First-principles data

We ran PW91 on a 2D slab of PtO2 (under an in-plane biaxial strain of +1.6%) and found that its energy relative to the unstrained cell is 7.592 meV/atom and its mean in-plane stress, positive in tension is 2.566 N/m.

We ran PW91 on fluorite HfO2 and found that its volume is 11.0 Å³ per atom. Experiment gives it a volume of 11.15 Å³/atom (diffraction).